Computed values

## monoclinic AlKF₄ [P2₁/m]
r2SCAN results
modulus of elasticity in shear: 26 GPa
Young's modulus: 65 GPa

## orthorhombic WNbTa [Fmm2]
r2SCAN+rVV10 results
modulus of elasticity in shear: 60 GPa
Young's modulus: 165 GPa
measured: WNbTa (bcc, Im-3m): Young's modulus 316.7 GPa (film, nanoindentation)

## orthorhombic SnHgSe [Cmme]
r2SCAN+rVV10 results
modulus of elasticity in shear: 11 GPa
Young's modulus: 30 GPa

## chalcopyrite CdGeAs₂
r2SCAN+rVV10 results
modulus of elasticity in shear: 31 GPa
Young's modulus: 80 GPa
measured: shear modulus 28 GPa, Young's modulus 74 GPa

## tetragonal MgB₂ [I4₁/amd]
r2SCAN+rVV10 results
modulus of elasticity in shear: 126 GPa
Young's modulus: 300 GPa
measured: MgB2 (P6/mmm): shear modulus 115.6 GPa (polycrystal, 295 K, resonant ultrasound spectroscopy), Young's modulus 272.5 GPa (ceramic, resonant ultrasound spectroscopy)

## monoclinic PdGeTe₄ [P2/m]
r2SCAN+rVV10 results
modulus of elasticity in shear: 28 GPa
Young's modulus: 73 GPa

## monoclinic ZrSc₅N₆ [C2/m]
r2SCAN results
modulus of elasticity in shear: 173 GPa
Young's modulus: 412 GPa

## monoclinic NaSbS2 [C2/c]
r2SCAN+rVV10 results
modulus of elasticity in shear: 17 GPa
Young's modulus: 43 GPa